{"formula": "MgHgS2", "sg": "R3m", "case": "-1.6% uniaxial strain along [11-20]", "xc": "PBE+D3", "volume per atom [Å³ per atom]": 24}
{"formula": "orthorhombic AuAgSn8", "sg": "C222", "case": "(001)-plane biaxial strain: +0.75%", "xc": "SevenNet-l3i5 (machine-learned potential)", "strain energy per atom [meV atom⁻¹]": 0.483, "average in-plane stress (σxx + σyy)/2 (tensile > 0) [GPa]": 0.383}
{"formula": "TiSiC2", "sg": "P3m1", "xc": "LDA", "me* [m₀]": 0.24}
{"formula": "CuZn2ScSe4", "sg": "I-42m", "xc": "PET-OMat-S (machine-learned potential)", "E_form [eV atom⁻¹]": -0.8}
{"formula": "tetragonal MgCd2ZnTe4", "sg": "I-4", "xc": "GLLB-SC", "calculated lowest direct bandgap [eV]": 2.033}
{"formula": "tetragonal InGaAl2N4", "sg": "P-42m", "case": "(001)-plane biaxial strain: -0.5%", "xc": "PBEsol", "remark": "without LO-TO splitting", "highest phonon wavenumber at q = 0 (without LO–TO splitting) [cm⁻¹]": 671}
{"formula": "tetragonal AsNbO4", "sg": "P-4m2", "xc": "MACE-MPA-0 (machine-learned potential)", "min. optical phonon freq. at Γ (imag. as negative) [cm⁻¹]": -158.9}
{"formula": "hexagonal ZrVS4", "sg": "P-6m2", "xc": "LDA", "net magnetization [μB per atom]": 0.1}
{"formula": "PtSTe", "sg": "F-43m", "xc": "PBEsol", "volume per atom [Å³ per atom]": 25}
{"formula": "PbSnSSe", "sg": "R3m", "xc": "GW (G0W0 from PBE)", "remark": "doubtful: the step to a band edge, which was taken from another method's bands, may not hold here", "calculated VBM–CBM gap [eV]": 0.0}
{"formula": "Bi2Te2Se", "case": "two-dimensional crystal, in-plane εxx = εyy = +2.4%", "xc": "PBEsol", "min. optical phonon freq. at Γ (imag. as negative) [cm⁻¹]": 34.79}
{"formula": "cubic rubidium hexaiodoplatinate", "sg": "Fm-3m", "case": "(001)-plane biaxial strain: +3%", "experiment": "unstrained Rb2PtI6 (Fm-3m): optical gap = 1.33 eV (powder)", "xc": "HSE06", "calculated lowest direct bandgap [eV]": 1.214}
{"formula": "hexagonal Ge5C", "sg": "P-62m", "xc": "PBE", "E_form [eV atom⁻¹]": 0.3}
{"formula": "rhombohedral Cd2Zn3SeTe4", "sg": "R3m", "case": "uniaxially strained by -0.8% along [1-100]", "xc": "PBEsol", "average transverse strain [%]": 0.248}
{"formula": "CuScO2", "sg": "P4/mmm", "xc": "r2SCAN", "near-Fermi-level density of states (DOS, window half-width ≈ 0.2 eV) [states/eV per atom]": 0.304, "Fermi-surface average of vF [10⁵ m/s]": 5.081}
{"formula": "zinc-blende Si0.5Ge0.5", "xc": "Tersoff (force field)", "Hill-averaged shear modulus GH [GPa]": 56.96, "Young's modulus (Voigt–Reuss–Hill average) [GPa]": 140.1, "structural energy difference relative to the Imm2 form [meV atom⁻¹]": 1.12}